Computed values

zinc-blende BP
functional: PBE
calculated band-gap energy: 1.23 eV
experimental value: band gap 2.0 eV (adamantine, 300 K)

cubic HfPtSi in F4̄3m, (111) plane strained biaxially by -1.5%
functional: rSCAN
mean atomic volume: 18.2 Å^3/atom
experimental value: unstrained HfPtSi (Pnma): volume 15.91 Å³/atom (diffraction)

TiCuAl in P3m1
functional: PET-OMAD-S (machine-learned potential)
remark: without LO-TO splitting
highest optical phonon frequency at Γ: 291 cm^-1

hexagonal BAs in P6̄m2
functional: r2SCAN+rVV10
me*: 0.35 m0